Calculated properties

Fe2SSe (space group P21/m), sheet, 2 layers
functional: LDA
remark: doubtful
electronic DOS in a window of about ±0.2 eV centered on the Fermi energy: 0.607 states/eV per atom

ordered TiSi0.5Ge0.5 (space group C2/m)
functional: PBEsol
cell volume per atom: 15 Å³/atom

VNbN2 (11-20) (space group P-6m2), 4.3 Å film
functional: PBEsol
E_vac − E_F: 4.0 eV

ordered Hf0.5Ti0.5N (space group P4/mmm), W substitutional on Ti (W_Ti), 1 in 8
functional: MACE-MPA-0 (machine-learned potential)
ΔE_sub: 3.3 eV

BiSbTe3 (space group R3m), sheet, 2 layers
functional: LDA
conduction-band effective mass: 0.08 mₑ

ditantalum pentoxide (Ta2O5) (space group Pbam)
functional: B3LYP
calculated largest E_g near the Fermi energy: 4.694 eV
calculated HOMO-LUMO gap: 4.694 eV
expt.: Ta2O5 (phase not stated): band gap 4.0 eV

GaCu2ScO4 (space group P-3m1), neutral Sc-on-Cu antisite defect (Sc_Cu), 32-atom cell
functional: r2SCAN+D3(BJ)-ATM
calculated largest E_g near the Fermi energy: 1.208 eV
calculated HOMO-LUMO gap: 0.499 eV

HgZnSeTe (space group P3m1)
functional: r²SCAN
a: 4.339 angstrom
cell length c: 7.116 angstrom
theoretical density: 6.764 g/cm^3
average nearest-neighbor distance: 2.562 angstrom
minimum interatomic distance: 2.451 angstrom

AlGa2N3 (11-20) (space group P3m1), 4.7 Å film
functional: PBE0@PBE
CBM depth below vacuum: 3.4 eV

wurtzite CdS (space group P63mc), (11-20) surface, 8.3 Å film
functional: PBE
remark: doubtful: it includes the strain energy of another functional's geometry
surface energy σ: 0.4 J m-2

InTe, sheet
functional: LDA
IP: 5.7 eV

C14 Laves phase Mg2Ba (10-10), 17.0 Å film
functional: r²SCAN
E_vac − E_F: 2.3 eV

Pd (space group Fm-3m), neutral Pd interstitial, 27-atom cell, from the pure elements
functional: PBE
remark: doubtful
formation energy: 5.8 eV

InAl3AsSb3 (space group R3m)
functional: PBEsol
cell volume per atom: 29 Å³/atom

Rh (space group Fm-3m)
functional: MACE-MPA-0 (machine-learned potential)
cell volume per atom: 14 Å³/atom
expt.: volume 13.75 Å³/atom (diffraction)

ordered W0.5Mo0.5 (space group Cmmm)
functional: PBE
electronic DOS in a window of about ±0.2 eV centered on the Fermi energy: 0.545 states/eV per atom

tetragonal strontium molybdate(VI), (001) surface, 12.2 Å film
functional: PBE
IP: 7.2 eV

tetragonal rutile vanadium(IV) oxide (001), 7.0 Å film
functional: vdW-DF
magnetization M: 0.2 μ_B/atom

antifluorite dirubidium telluride (space group Fm-3m), Se substitutional on Te (Se_Te), 1 in 8
functional: PBE0@PBE
calculated largest E_g near the Fermi energy: 3.329 eV
calculated HOMO-LUMO gap: 3.329 eV
expt.: undoped Rb2Te (phase not stated): band gap 3.3 eV

Re3Te2Se2Br (space group P-1), 2D form, 1 layer
functional: PBE+D3(BJ)
IP: 5.7 eV

γ-TeO2 (space group P212121), (010) surface, 10.2 Å film
functional: HSE03
calculated minimum direct band gap: 3.889 eV
expt.: bulk TeO2 (alpha-TeO2 (paratellurite), P41212): smallest direct gap 3.79 eV (powder, diffuse reflectance spectroscopy)

GaIn2AlAsP3 (space group Cm)
functional: HSE06
remark: doubtful: it includes the strain energy of another functional's geometry
alloy formation enthalpy from the P-42m parent compounds AlIn2GaAs4 and AlIn2GaP4: 4.898 meV atom⁻¹

Ta3Na4SbO12 (space group P-1)
functional: PBE
Sb–neighbour distance averaged over the 6 closest atoms: 2.003 angstrom

NbSn2 (space group Fddd), Sb substituting for Sn (site 2 of 2), 4.17% Sb
functional: r²SCAN
electronic DOS in a window of about ±0.4 eV centered on the Fermi energy: 0.483 states/eV per atom